Computed values

AM05 predicts that NiCuPt (Imma) (at p = 4.5 GPa) has a density of states within about 0.2 eV of the Fermi level of 1.235 states/eV per atom, a spin polarisation near the Fermi level of -56.53 % and a largest spin moment on one atom of 0.453 μB. r2SCAN gives CaMn3SiGe3O12 (R-3) (at the lattice parameters of CaCu3SiGe3O12) a largest spin moment on one atom of 4.316 μB. vdW-DF-cx predicts that RhPdIn2 (P4/mmm) (initial space group P4/mmm, form 2) (remark: doubtful: it includes the strain energy of another functional's geometry) has an energy relative to the P4/mmm (form 1) structure of -4.64 meV/atom. PET-OMat-S (machine-learned potential) gives SrCu2Se2 (C2/c) a bulk modulus of 46 GPa. DD-r²SCANH predicts that CsRbCa2Sb2 (P4mm) has a theoretical smallest direct gap of 2.787 eV. PBEsol predicts that Mn2Sn (P-62m) has a formation energy of 0.28 eV per atom. PET-OMat-S+D3(BJ) (machine-learned potential) predicts that In4Al2P3Sb2As (R3) (under biaxial strain of -1.5% in the (10-10) plane) has a volume of 26.4 Å³ per atom. OFR2 gives Ta5W3 (R32) (under uniaxial strain of +2% in the [0001] direction, other dimensions fixed) a density of states within about 0.2 eV of the Fermi level of 1.086 states/eV per atom. PBEsol gives CoRh2Se2S2 (Imma) a density of states within about 0.4 eV of the Fermi level of 0.585 states/eV per atom. LMBJ predicts that AuCuF6 (R-3) (remark: doubtful: the gap is so narrow that the bands may be crossed or inverted) has a theoretical band gap of 0.11 eV. ωB97X gives BeCu2GeTe4 (I-4) a theoretical smallest direct gap of 5.154 eV. LDA gives Hf3VNi4 (P4/mmm) (remark: doubtful) a bulk modulus of 188 GPa. WC predicts that ScPdSn (P-62m) (+2% [0001] uniaxial strain) has a density of states within about 0.2 eV of the Fermi level of 0.370 states/eV per atom. PBEsol+DMFT predicts that Cr3NbHf2N6 (P3m1) (at 10 GPa) has a largest lasting moment of a d shell in the paramagnet of 2.320 μB and a largest instantaneous moment of a d shell of 2.694 μB. PBEsol gives CaFeOTe (Cmcm) a theoretical band gap of 0.46 eV. PBEsol predicts that Sc2Sb (P4/nmm) has a volume of 22.5 Å³ per atom. Measurements on it find a volume of 23.09 Å³/atom (293 K, diffraction). SevenNet-0 (machine-learned potential) predicts that Cs2LuScS4 (R-3m) has a formation energy of -1.76 eV per atom. r2SCAN gives La2AsBi (R-3m) a theoretical band gap of 0.00 eV. HSE06 predicts that AuAlO2 (Pna2_1) (at the lattice parameters of AgAlO2) has a theoretical smallest direct gap of 2.396 eV. HSE06+D3(BJ) predicts that cerium(III) bromide (Cmcm) has a magnetic moment of 0.25 μB per atom. PET-OMat-S (machine-learned potential) gives Co6TaSi4 (P-6m2) a bulk modulus of 217 GPa. optB88-vdW predicts that magnesium orthogermanate (I-42d) (under biaxial strain of +1.5% in the (001) plane) has a theoretical smallest direct gap of 3.305 eV. In the lab, Mg2GeO4 (spinel, Fd-3m) shows an optical gap of 5.1 eV (film, spectroscopic ellipsometry). r2SCAN gives BaHfPb2O6 (F-43m) a median energy of the optical transitions of 6.975 eV. r2SCAN gives Cs2NbO3F (I4mm) a volume of 18.5 Å³ per atom. WC gives diyttrium carbide electride (shear strain of +2.25% between the [11-20] and [0001] directions) a density of states within about 0.2 eV of the Fermi level of 0.936 states/eV per atom and a mean Fermi velocity of 2.161 10⁵ m/s. PBEsol gives Tl2AsBi (I-42d) (-1.2% biaxial strain in the (110) plane) a theoretical band gap of 0.00 eV. PET-OMat-S (machine-learned potential) gives Sc3Co4Zn (R-3m) a volume of 14.2 Å³ per atom. SevenNet-l3i5 (machine-learned potential) gives Y4Rh2Co2BC (I4/mmm) (-0.5% [001] uniaxial strain) an energy relative to the unstrained cell of 0.487 meV/atom and a uniaxial stress, positive in tension of -1.723 GPa. PET-MAD-S 1.6+D3(BJ) (machine-learned potential) gives oxammite (C2H10N2O5) (at p = 4 GPa) a volume of 7.0 Å³ per atom. When C2H10N2O5 (P21212) at ambient pressure is measured, the volume is 8.30 Å³/atom (diffraction). PBEsol predicts that BeCdSnO4 (I-4) has a theoretical band gap of 1.52 eV. HSE06+D3(BJ) predicts that C6Cl4S4 (P2_1/c) (+2.4% [001] uniaxial strain) has a theoretical smallest direct gap of 2.022 eV, a hole mass (harmonic mean over directions) of 2.574 m_e, an energy relative to the unstrained cell of -0.016 meV/atom and a uniaxial stress, positive in tension of 0.073 GPa. SevenNet-0 (machine-learned potential) gives In2Ga2NSb3 (R-3m) an elastic constant C11 of 69.69 GPa, an elastic constant C12 of 52.07 GPa, an elastic constant C13 of 47.49 GPa, an elastic constant C33 of 57.59 GPa and an elastic constant C44 of 8.42 GPa.